{"compound": "hexagonal W7Hg3P2S12", "space_group": "P-6", "method": "hybrid DFT (HSE06)", "enthalpy of formation [eV/atom]": -0.70}
{"compound": "tetragonal Pt3Mg3Ge2Sb", "space_group": "I-4m2", "method": "DFT (r2SCAN)", "enthalpy of formation [eV/atom]": -0.66}
{"compound": "orthorhombic Al2TiB4", "space_group": "Immm", "method": "DFT (PBEsol)", "enthalpy of formation [eV/atom]": -0.42}
{"compound": "monoclinic ZnRbSb2", "space_group": "P21/c", "method": "DFT (r2SCAN)", "enthalpy of formation [eV/atom]": -0.32}
{"compound": "CsK2Au3Sb2", "space_group": "R-3m", "method": "r2SCAN+rVV10", "enthalpy of formation [eV/atom]": -0.54}
{"compound": "tetragonal BeMgI4", "space_group": "I-4", "method": "DFT-LDA", "enthalpy of formation [eV/atom]": -0.75}
{"compound": "orthorhombic Ca3YB3O9", "space_group": "Ama2", "method": "DFT (r2SCAN)", "enthalpy of formation [eV/atom]": -3.19}
{"compound": "L12 La3In", "space_group": "Pm-3m", "method": "DFT (PBE)", "enthalpy of formation [eV/atom]": -0.30}
{"compound": "rhombohedral TiAlLaPbO6", "space_group": "R3", "method": "DFT (r2SCAN)", "enthalpy of formation [eV/atom]": -3.05}
{"compound": "hexagonal InTlSr", "space_group": "P63mc", "method": "DFT (r2SCAN)", "enthalpy of formation [eV/atom]": -0.53}
{"compound": "orthorhombic SnIn7Ca", "space_group": "Cmmm", "method": "DFT (r2SCAN)", "enthalpy of formation [eV/atom]": -0.17}
{"compound": "monoclinic Bi4Mg4CaBa", "space_group": "P2/m", "method": "r2SCAN+rVV10", "enthalpy of formation [eV/atom]": -0.73}
{"compound": "CsCd2AsI2", "space_group": "P-4m2", "method": "r2SCAN+rVV10", "enthalpy of formation [eV/atom]": -0.83}
{"compound": "orthorhombic Ti3CSb", "space_group": "Cmcm", "method": "DFT (PBEsol)", "enthalpy of formation [eV/atom]": -0.76}
{"compound": "cubic YAgS2", "space_group": "Fd-3m", "method": "DFT (r2SCAN)", "enthalpy of formation [eV/atom]": -1.52}
{"compound": "trigonal AuSbTe", "space_group": "P-3m1", "method": "r2SCAN+rVV10", "enthalpy of formation [eV/atom]": -0.05}
{"compound": "trigonal BiSrNaF6", "space_group": "P-3", "method": "DFT (r2SCAN)", "enthalpy of formation [eV/atom]": -3.27}
{"compound": "tetragonal InRbS2", "space_group": "I-42d", "method": "r2SCAN+rVV10", "enthalpy of formation [eV/atom]": -1.13}
{"compound": "Zr2SiSb3", "space_group": "P-4m2", "method": "DFT (r2SCAN)", "enthalpy of formation [eV/atom]": -0.63}
{"compound": "orthorhombic TaLaO4", "space_group": "Pbcm", "method": "r2SCAN+rVV10", "enthalpy of formation [eV/atom]": -3.55}
{"compound": "Cs2BiReO6", "space_group": "C2/c", "method": "DFT (r2SCAN)", "enthalpy of formation [eV/atom]": -1.78}
{"compound": "hexagonal ZrMgN2", "space_group": "P-6m2", "method": "r2SCAN+rVV10", "enthalpy of formation [eV/atom]": -1.54}
{"compound": "tetragonal Sn2CsIBr4", "space_group": "I4/mcm", "method": "r2SCAN+rVV10", "enthalpy of formation [eV/atom]": -1.09}
{"compound": "HfGe", "space_group": "Cmcm", "method": "DFT (r2SCAN)", "enthalpy of formation [eV/atom]": -0.66}
{"compound": "hexagonal K3Sb", "method": "optB86b-vdW", "enthalpy of formation [eV/atom]": -0.46, "measured": "formation enthalpy -0.47 eV/atom (298 K, thermochemical tables)"}
{"compound": "tetragonal Cd2Rh", "space_group": "I4/mmm", "method": "DFT (r2SCAN)", "enthalpy of formation [eV/atom]": -0.13}
{"compound": "tetragonal InReSc2", "space_group": "P4/mmm", "method": "DFT (r2SCAN)", "enthalpy of formation [eV/atom]": -0.33}
{"compound": "tetragonal Ru2LuP2", "space_group": "I4/mmm", "method": "DFT (r2SCAN)", "enthalpy of formation [eV/atom]": -1.08}
{"compound": "orthorhombic Cu2Ca", "space_group": "Imma", "method": "DFT (r2SCAN)", "enthalpy of formation [eV/atom]": -0.09}
{"compound": "B2 KCl", "space_group": "Pm-3m", "method": "r2SCAN+rVV10", "enthalpy of formation [eV/atom]": -2.26, "measured": "KCl (Fm-3m): formation enthalpy -2.272 eV/atom (298 K)"}
{"compound": "orthorhombic CdPtSr", "space_group": "Pnma", "method": "DFT (r2SCAN)", "enthalpy of formation [eV/atom]": -0.75}
{"compound": "tetragonal CdBeSi2As4", "space_group": "I-4", "method": "r2SCAN+rVV10", "enthalpy of formation [eV/atom]": -0.20}